| Crystal | Symmetry | Case | experimental value | Method | Result |
|---|---|---|---|---|---|
| triclinic Fe$_5$Sc$_3$O$_{12}$ | P1, no. 1 | - | - | GGA-PBE | formation energy -2.0 eV per atom |
| orthorhombic BeSiN2 | Pna21 | - | - | HSE | computed band gap 6.5 eV |
| monoclinic La$_2$ICl$_2$ | C2/m, no. 12 | gap: HSE06, wavelength: 589, thickness: 500 | - | r2SCAN+rVV10 | computed Kane parameter E$_p$ for the transition across the lowest direct bandgap 0.05 eV |
| ScNbO4 | C2/m | - | ScNbO4 (monoclinic wolframite-type, P2/c): band gap = 4.8 eV (powder, UV-vis diffuse reflectance) | HSE | computed lowest direct bandgap 5.31 eV |
| orthorhombic Na$_2$MnTe$_2$ | Ibam, no. 72 | - | - | r²SCAN | mass per unit volume 4.02 g/cm³; decomposition energy ΔE$_d$ (compound minus competing phases) -31 meV atom⁻¹; cohesive energy E$_c$ 2.94 eV per atom |
| rhombohedral Ca$_2$Ni$_6$Cu | R$\bar{3}$m, no. 166 | - | - | GGA-PBE | mass per unit volume 6.31 g/cm³; decomposition energy ΔE$_d$ (compound minus competing phases) -1 meV atom⁻¹; cohesive energy E$_c$ 4.14 eV per atom; D(E$_F$) 0.86 per eV per atom |
| LaPt2O4 | I41/a | - | - | GGA-PBEsol | formation energy -1.7 eV per atom |
| trigonal Ba$_2$EuNiTa$_2$O$_9$ | P$\bar{3}$m1, no. 164 | - | - | r2SCANh | computed lowest direct bandgap 1.50 eV; mass per unit volume 8.31 g/cm³ |
| tetragonal NaLaHg$_2$F$_8$ | I422, no. 97 | - | - | r²SCAN | total magnetic moment per atom 0.0 μB per atom |
| hexagonal SrZnSi$_2$N$_4$ | P$\bar{6}$2c, no. 190 | anion: N | - | r²SCAN | energy change on hydrolysis to give NH$_3$ -1.82 eV per H₂O |
| RbScCl2F2 | P4/mmm | - | - | r²SCAN | mass per unit volume 2.85 g/cm³; cohesive energy E$_c$ 4.74 eV per atom |
| monoclinic KFeGeO$_4$ | Cc, no. 9 | - | - | r2SCAN+U | mass per unit volume 3.41 g/cm³ |
| MgBe2H6 | C222 | - | - | HSE | formation energy -0.1 eV per atom |
| rhombohedral Ti$_2$CuBe$_3$ | R$\bar{3}$m, no. 166 | - | - | LDA | volume per atom 11 Å3/atom |
| monoclinic PdTcBr$_6$ | C2/m, no. 12 | - | - | r2SCAN+rVV10 | formation energy -0.5 eV per atom |
| double perovskite La$_2$ZnPtO$_6$ | - | gap: HSE06, wavelength: 589, thickness: 500 | - | r2SCAN with independent particles and HSE06's gap, where absorption reaches 1 per μm | optical absorption edge taken at α = 1 μm⁻¹ 3.81 eV |
| WCl5 | C2/m | - | - | r²SCAN | largest site-resolved magnetic moment 0.56 μ_B; μ$_{0M}$ 0.07 T; energy by which FM order is favored over the best competing order 3 meV per magnetic atom |
| Nb5Si3 | I4/mcm | temperature: 1600 | - | PET-MAD, by classical dynamics at 300 K | α$_L$(300 K) from MD with a universal MLIP 8.5 ppm/K |
| monoclinic Mg$_4$NiSiH$_4$ | C2/m, no. 12 | - | - | r²SCAN | formation energy -0.3 eV per atom |
| kieserite-type NiSeO$_4$·H$_2$O | - | - | - | r2SCAN+U+rVV10 | formation energy -1.0 eV per atom |
| MgMn2As2 | P-3m1 | - | - | r²SCAN | total magnetic moment per atom 0.0 μB per atom |
| rhombohedral Mg$_2$MnMoO$_6$ | R3, no. 146 | - | - | r2SCAN+U+rVV10 | total magnetic moment per atom 0.0 μB per atom |
| monoclinic BiCuPdO$_4$ | C2/c, no. 15 | - | - | r2SCAN+rVV10 | modulus of elasticity in shear 47.4 GPa; Young's modulus of elasticity 130 GPa |
| BaMgSi | P4/nmm | (001) surface | - | GGA-PBE | workfunction 1.7 eV |
| MnFe2SiN4 | I-42m | - | - | r²SCAN | total magnetic moment per atom 0.0 μB per atom |
| monoclinic Ag$_2$FeSiS$_4$ | Pc, no. 7 | - | Ag2FeSiS4 (monoclinic): density = 4.242 g/cm³ (single crystal, calculated from X-ray cell) | r²SCAN | mass per unit volume 4.26 g/cm³; decomposition energy ΔE$_d$ (compound minus competing phases) 6 meV atom⁻¹; cohesive energy E$_c$ 3.86 eV per atom |
| rhombohedral UTa$_2$N$_2$ | R$\bar{3}$m, no. 166 | - | - | r²SCAN | volume per atom 14 Å3/atom |
| monoclinic Ag$_2$NiO$_2$ | C2/m, no. 12 | - | band gap = 0 eV (a metal, no gap) | HSE | computed band gap 0.0 eV |
| KCo3CrO8 | Cm | - | - | r²SCAN | total magnetic moment per atom 0.0 μB per atom |
| high-pressure cubic PdF$_2$ | - | - | PdF2 (phase not stated): density = 5.8 g/cm³ (293 K) | HSE | computed lowest direct bandgap 3.14 eV; mass per unit volume 6.24 g/cm³ |
| SnCl2 | Cm | - | - | r2SCAN+rVV10 | total magnetic moment per atom 0.0 μB per atom |
| triclinic Fe$_3$NBr$_4$ | P1, no. 1 | - | - | r2SCAN+U+rVV10 | total magnetic moment per atom 0.0 μB per atom |